crystal, space group, case, functional, remark, "calculated direct gap Eg,dir [eV]", observed
Mg₄CdHgAs₄, #6, -, HSE06@PBE, -, 0.648, -
Sr₄Hf₃O₁₀, #139, same cell size and shape as Sr₄Ti₃O₁₀, HSE03, -, 5.301, -
InBAsP, #31, -, HSE06@PBE, -, 0.821, -
quartz-type aluminum arsenate, -, "under biaxial strain of +3% in the (0001) plane, other dimensions fixed", HSE03, -, 5.374, -
Al₅InN₆, #12, -, r²SCAN0, -, 6.015, -
Sc4GaN5, Immm, -, r²SCAN, -, 1.230, -
Ca₂TiSnO₆, #123, same cell size and shape as Pb₂TiSnO₆, r²SCAN, -, 2.849, -
ordered CuI₀.₂₅Cl₀.₇₅, #215, "under biaxial strain of -3% in the (111) plane, other dimensions fixed", PBE0, "doubtful: the pseudopotential, basis or grid may have caused an error", 2.428, -
Ga₂AlPAs₂, #156, -, HSEsol, -, 1.881, -
GaB₃N₂As₂, #25, at 2 gigapascals, HSEsol, -, 1.594, -
Cs2LiYF6, Fm-3m, -, GGA-PBEsol, -, 7.886, -
SnPtS₂Se₂, #156, [112̄0]–[0001] shear strain: +2.25%, PBE0@PBE, doubtful, 2.204, -
zirconium silicate (ZrSiO₄), #216, same cell size and shape as TiSiO₄, GGA-PBEsol, -, 5.157, -
indium monosulfide (InS), -, two-dimensional structure, HSE06@PBE, -, 2.504, -
fluorite-type strontium chloride, -, -, GGA-PBEsol, -, 5.345, band gap 7.5 eV (Cl K and L2)
AlBN₂, #156, [11̄00]–[112̄0] shear strain: +0.75%, GW (G0W0@PBE), -, 6.480, -
h-boron nitride, -, "(0001) biaxial strain, ε = -2%", rSCAN, -, 4.306, "BN (hexagonal (layered), P63/mmc): smallest direct gap 6.42 eV (film, 300 K, photocurrent excitation spectroscopy)"
Al4P3As, Amm2, -, DFT-LDA, -, 1.336, -
ordered W₀.₅Mo₀.₅O₂, #187, "(0001) biaxial strain, ε = -3%", GW (G0W0@PBE), -, 2.336, -
MoSeTe, #186, "(0001) biaxial strain, ε = +0.5%", GLLB-SC, -, 1.482, -
iron pyrite (FeS₂), -, -, r²SCAN, -, 0.693, -
Hf₂SnGeO₈, #71, uniaxially strained by +2.4% along [100], r²SCAN, -, 2.557, -
K₂SnBrClI₄, #107, -, PBE0@PBE, -, 2.003, -
SbScSeTe₂, -, two-dimensional structure, r²SCAN, -, 1.162, -